Calculated properties

## NaAlVO4 [I-4]
MACE-MPA-0 (machine-learned potential) results
elastic constant C44: 23.98 GPa
Poisson's ratio (Hill average): 0.299
longitudinal speed of sound in a polycrystal: 5.308 km/s
transverse speed of sound in a polycrystal: 2.842 km/s
elastic Debye temperature: 379.3 K

## NaBVO4 [#82]
HISS results
elastic constant C44: 31.68 GPa
largest spin moment on one atom: 0.806 μB
Poisson's ratio (Hill average): 0.297
longitudinal speed of sound in a polycrystal: 6.653 km/s
transverse speed of sound in a polycrystal: 3.575 km/s
elastic Debye temperature: 518.3 K

## BaIn2P2 [R-3m]
PET-OMat-S (machine-learned potential) results
elastic constant C44: 31.80 GPa
Poisson's ratio (Hill average): 0.230
longitudinal speed of sound in a polycrystal: 4.161 km/s
transverse speed of sound in a polycrystal: 2.466 km/s
elastic Debye temperature: 265.4 K

## IrNiSn4 [#166]
PET-OMat-S (machine-learned potential) results
elastic constant C44: 36.61 GPa
Poisson's ratio (Hill average): 0.352
longitudinal speed of sound in a polycrystal: 3.702 km/s
transverse speed of sound in a polycrystal: 1.769 km/s
elastic Debye temperature: 213.0 K

## NaBaCaAgBr6 [#146]
PET-OMat-S (machine-learned potential) results
elastic constant C44: 6.05 GPa
highest zone-centre vibration of the computed cell: 174.9 cm⁻¹
Poisson's ratio (Hill average): 0.368
longitudinal speed of sound in a polycrystal: 2.686 km/s
transverse speed of sound in a polycrystal: 1.227 km/s
elastic Debye temperature: 127.0 K

## Nb2CuC [#194]
SevenNet-l3i5 (machine-learned potential) results
elastic constant C44: 86.46 GPa
Poisson's ratio (Hill average): 0.354
longitudinal speed of sound in a polycrystal: 5.919 km/s
transverse speed of sound in a polycrystal: 2.813 km/s
elastic Debye temperature: 387.4 K

## K3InBr4 [#139]
PET-OMat-S (machine-learned potential) results
elastic constant C44: 4.81 GPa
Poisson's ratio (Hill average): 0.284
longitudinal speed of sound in a polycrystal: 2.821 km/s
transverse speed of sound in a polycrystal: 1.549 km/s
elastic Debye temperature: 153.4 K

## K2GaH5 [P4/mmm]
DFT-LDA results
elastic constant C44: 19.89 GPa
Poisson's ratio (Hill average): 0.221
longitudinal speed of sound in a polycrystal: 4.693 km/s
transverse speed of sound in a polycrystal: 2.809 km/s
elastic Debye temperature: 386.1 K

## MnInAl2 [I4/mmm]
PET-OMat-S (machine-learned potential) results
elastic constant C44: 22.13 GPa
Poisson's ratio (Hill average): 0.348
longitudinal speed of sound in a polycrystal: 4.953 km/s
transverse speed of sound in a polycrystal: 2.390 km/s
elastic Debye temperature: 316.3 K

## Au2AgZn [#123]
PET-MAD-S 1.6 (machine-learned potential) results
elastic constant C44: 40.85 GPa
Poisson's ratio (Hill average): 0.405
longitudinal speed of sound in a polycrystal: 3.091 km/s
transverse speed of sound in a polycrystal: 1.236 km/s
elastic Debye temperature: 163.2 K

## HfPt2Cu [#123]
MACE-MPA-0 (machine-learned potential) results
elastic constant C44: 81.78 GPa
Poisson's ratio (Hill average): 0.330
longitudinal speed of sound in a polycrystal: 4.316 km/s
transverse speed of sound in a polycrystal: 2.176 km/s
elastic Debye temperature: 291.1 K

## tin dioxide (SnO2) [#70]
GGA-PBEsol results
elastic constant C44: 37.15 GPa
highest zone-centre vibration of the computed cell: 724.3 cm⁻¹
Poisson's ratio (Hill average): 0.352
longitudinal speed of sound in a polycrystal: 6.017 km/s
transverse speed of sound in a polycrystal: 2.875 km/s
elastic Debye temperature: 401.5 K
observed: SnO2 (P42/mnm): Poisson's ratio 0.29 (298 K), transverse speed of sound 3.75 km/s (polycrystal, ultrasonic); SnO2 (rutile, P42/mnm): longitudinal speed of sound 7.062 km/s (298 K, Hill average from single-crystal constants, ultrasonic pulse), Debye temperature 563 K